Simulation summary

1. Ta3Nb2C5 [R-3m]: r2SCAN volume 11 Å3/atom
2. Si₃GeSn₂ [Imm2, No. 44], +1% (001) biaxial strain: GFN1-xTB (tight binding) volume 26 Å3/atom
3. TlScS₂ [P6₃/mmc, No. 194], -2% (101̄0) biaxial strain: r2SCAN volume 23 Å3/atom
4. Au3Ag3Sn2 [Pmm2], +0.8% uniaxial strain along [010]: PBEsol volume 19 Å3/atom
5. Sn₂AlLiP₄ [I4̄, No. 82], pressure: 1.5 GPa: PBE+D3(BJ) volume 22 Å3/atom
6. 2H-SnS₂ [P3̄m1, No. 164], +0.8% (0001) biaxial strain: LDA volume 22 Å3/atom
7. γ-CuBr [F4̄3m, No. 216], initial space group I4̄m2: PET-MAD-S 1.6+D3(BJ) (machine-learned potential) volume 22 Å3/atom [lab value: volume = 23.09 Å³/atom (diffraction)]
8. MnBr₂ [C2/m, No. 12]: rev-vdW-DF2 volume 26 Å3/atom
9. ordered Cd₀.₅Zn₀.₅Te [P3m1, No. 156]: LDA volume 30 Å3/atom
10. TiHfZrSr₃O₉ [Amm2, No. 38]: r2SCAN volume 13 Å3/atom
11. elpasolite Cs2NaYF6 [Fm-3m]: PBEsol volume 18 Å3/atom
12. Al₁₀MoNi [P312, No. 149], -1.5% (0001) biaxial strain: AM05 volume 15 Å3/atom